Sc4SnO8 (C2/m) by MACE-MPA-0 (machine-learned potential) => V/N 13.9 Å^3/atom
NiP2 (Pnnm) by PET-OMat-S (machine-learned potential) => heat of formation -0.40 eV per atom; vs experimental value: NiP2 (C2/c): formation enthalpy = -129.3 kJ/mol (298 K, relative to white phosphorus)
LiCuInAlTe3S (P1) by DFT-PBEsol => heat of formation -0.53 eV per atom
Mg2Sc2Cu (I4/mmm), -0.5% uniaxial strain along [100] by DFT (r2SCAN) (remark: doubtful: two programs disagree under PBEsol) => lattice constant c 19.36 Å
La3NiAl5 (P-62m) by SevenNet-0 (machine-learned potential) => compression modulus 62 GPa
Mn2Ge (P63/mmc), +1.5% shear strain between [0001] and [11-20] by DFT-PBEsol => density of electronic states g(E) within roughly 0.2 eV on either side of the Fermi level 0.936 states/eV per atom, spin polarization P close to the Fermi level -19.74 %, max. atomic spin moment ms 2.164 μ_B, E_strain 0.243 meV atom⁻¹, shear stress component 0.461 GPa
CaAlLaGa (F-43m) by PBEsol+D3 => heat of formation -0.41 eV per atom
KTaO3 (Pm-3m), +0.75% biaxial strain in the (110) plane by DD-r2SCANH => calculated Eg (direct) 4.574 eV; vs experimental value: unstrained KTaO3 (Pm-3m): smallest direct gap = 4.35 eV (single crystal, spectroscopic ellipsometry)
Ca2Ga2S5 (P-3m1) by HSE06+D3 => V/N 22.8 Å^3/atom
VP4 (C2/c), -0.8% biaxial strain in the (100) plane by PBEsol+DMFT => largest persistent d-electron local moment in the paramagnet 0.570 μ_B, largest instantaneous d-shell moment m_inst 1.948 μ_B, quasiparticle mass enhancement factor m*/mb 1.565
Cs2BaCd2O4 (C2/m) by MACE-MPA-0+D3(BJ) (machine-learned potential) => isotropic shear modulus μ (Hill approximation) 15.59 GPa, Young's modulus E in the Hill approximation 41.28 GPa, Hill-averaged Poisson ratio 0.324, speed of sound (longitudinal, polycrystalline) 3.289 km/s, S-wave velocity of the polycrystalline material 1.680 km/s, Debye temperature from elastic wave velocities 196.7 K
MgWS4 (P2/c), -1.5% biaxial strain in the (100) plane by BLYP => E_strain 3.178 meV atom⁻¹, ⟨σ∥⟩ (tension positive) -1.558 GPa
Ni2AuIn (P4/mmm), on the lattice of Pd2AuIn by r2SCAN-L => density of electronic states g(E) within roughly 0.2 eV on either side of the Fermi level 0.463 states/eV per atom, max. atomic spin moment ms 0.000 μ_B
BeHg3S4 (P-43m) by DFT-PBEsol => electron effective mass 0.08 m₀
Ta2Nb3CN4 (P3m1) by DFT-PBEsol => stiffness matrix element C33 824.0 GPa, stiffness matrix element C44 202.5 GPa, Hill-averaged Poisson ratio 0.235, speed of sound (longitudinal, polycrystalline) 7.546 km/s, S-wave velocity of the polycrystalline material 4.442 km/s, Debye temperature from elastic wave velocities 664.0 K
Ca4AsPO (I4mm) by vdW-DF => electron effective mass 0.31 m₀
Na2YScSeS3 (Pm) by hybrid DFT (HSE06) => electron effective mass 0.60 m₀
fergusonite LuNbO4, +2% biaxial strain in the (001) plane, other dimensions held by PBEsol0+SOC => calculated Eg (direct) 6.136 eV, E_strain 9.920 meV atom⁻¹, ⟨σ∥⟩ (tension positive) 6.518 GPa
SrZrO2Te (P4mm) by SevenNet-l3i5 (machine-learned potential) => lowest zone-center optical phonon frequency (negative if imaginary) 72.49 cm^-1
GaSF (R3m), at 8 GPa by CHGNet 0.3.0+D3(BJ) (machine-learned potential) => lowest zone-center optical phonon frequency (negative if imaginary) 54.34 cm^-1
Y2Se2Te (Immm) by hybrid DFT (HSE06) => calculated Eg (direct) 2.620 eV
HfNb2O7 (Pa-3), at 6 GPa by DFT (r2SCAN) => V/N 15.6 Å^3/atom
AuGaSSe (P63mc) by HSE06+D3(BJ) (remark: without LO-TO splitting) => top zone-centre optical mode 325 cm^-1
Ag2BiAsO6 (C2) by DFT (r2SCAN) (remark: doubtful: the cell and its end members may not have kept one structure) => ΔE_mix vs. C2/m AgAsO3 and C2/m AgBiO3 19.44 meV atom⁻¹
Sb2S2Se (R-3m), -0.75% biaxial strain in the (0001) plane by rVV10 => ⟨σ∥⟩ (tension positive) -0.717 GPa
Zr2Cu3Si (R-3m) by PET-OMat-S (machine-learned potential) => heat of formation -0.34 eV per atom
Ga4P2AsSb (P3m1), +2% uniaxial strain along [1-100] by DFT-PBEsol => V/N 22.9 Å^3/atom
Ag4Au2TaNbS8 (P-4m2) by DFT-PBEsol => S-wave velocity of the polycrystalline material 1.729 km/s, Debye temperature from elastic wave velocities 194.2 K
W2ZnO4 (Fd-3m), -2.25% biaxial strain in the (111) plane, other dimensions held by DFT-PBEsol (remark: doubtful: two programs disagree under PBEsol) => E_strain 18.39 meV atom⁻¹
Cs2KAu3Br6 (C2/m) by DFT-PBEsol => mean bond length at the K site for 6-fold coordination 3.318 Å, mean bond length at the Cs site for 6-fold coordination 3.615 Å
In2Al2N3P (Cm) by DFT-PBEsol => lowest zone-center optical phonon frequency (negative if imaginary) 84.55 cm^-1
CaGeP2 (I-42d) by hybrid DFT (HSE06) => calculated band gap 1.52 eV